DFT results

Compound	Symmetry	Functional	Remark	E_form [eV atom⁻¹]	experimental value
LaSc2BiO6	Pmm2, no. 25	MACE-MPA-0 (machine-learned potential)	-	-3.0	-
GeSb2Te4	R3m	SCAN	doubtful: it includes the strain energy of another functional's geometry	-0.1	GeSb2Te4 (layered tetradymite-like, R-3m): formation enthalpy -79.14 kJ/mol (298 K, silver-saturated, extrapolated from 455-505 K, EMF of galvanic cells)
NaTaO3 (sodium tantalum oxide)	R-3, no. 148	DFT-PBE	-	-2.6	NaTaO3 (orthorhombic perovskite, Pnma): formation enthalpy -1378 kJ/mol (powder, 298 K, oxide melt solution calorimetry with thermochemical cycle)
PtPd2NiSi2Ge2	Pm	DFT-PBE	doubtful: it includes the strain energy of another functional's geometry	-0.5	-
WMoIrCo2Cu3	Pm, no. 6	DFT-PBEsol	-	0.1	-
Mg2Cd2ZnHgTe6	C2, no. 5	PET-MAD-S 1.6 (machine-learned potential)	-	-0.7	-
Hf2TiN3	Immm	DFT (LDA)	doubtful: it includes the strain energy of another functional's geometry	-2.1	-
HfSc5FeSb2	Amm2	DFT-PBE	-	-0.5	-
Ta2ZnS4	P-3m1, no. 164	PET-MAD-S 1.6 (machine-learned potential)	doubtful: it includes the strain energy of another functional's geometry	-1.0	-
SnSSe	P21/m	PBE+D3(BJ)	-	-0.5	-
MoGeSi	I4mm, no. 107	DFT-PBEsol	-	-0.4	-
zincblende SiGe	F-43m, no. 216	LAK	doubtful: it includes the strain energy of another functional's geometry	0.0	-
Ga3AlO6	Cm, no. 8	PBE+D3(BJ)	doubtful: it includes the strain energy of another functional's geometry	-2.1	-
HfGeO4 (hafnium germanate)	Fmmm, no. 69	DFT-PBEsol	-	-2.5	-
α-gallium(III) oxide	R-3c, no. 167	MACE-MPA-0 (machine-learned potential)	-	-2.0	Ga2O3 (monoclinic, C2/m): formation enthalpy -1089.1 kJ/mol, or -2.2576 eV/atom (298 K)
clinocervantite (diantimony tetroxide)	-	PBE+D3(BJ)	doubtful: it includes the strain energy of another functional's geometry	-1.5	Sb2O4 (phase not stated): formation enthalpy -907.5 kJ/mol (298 K)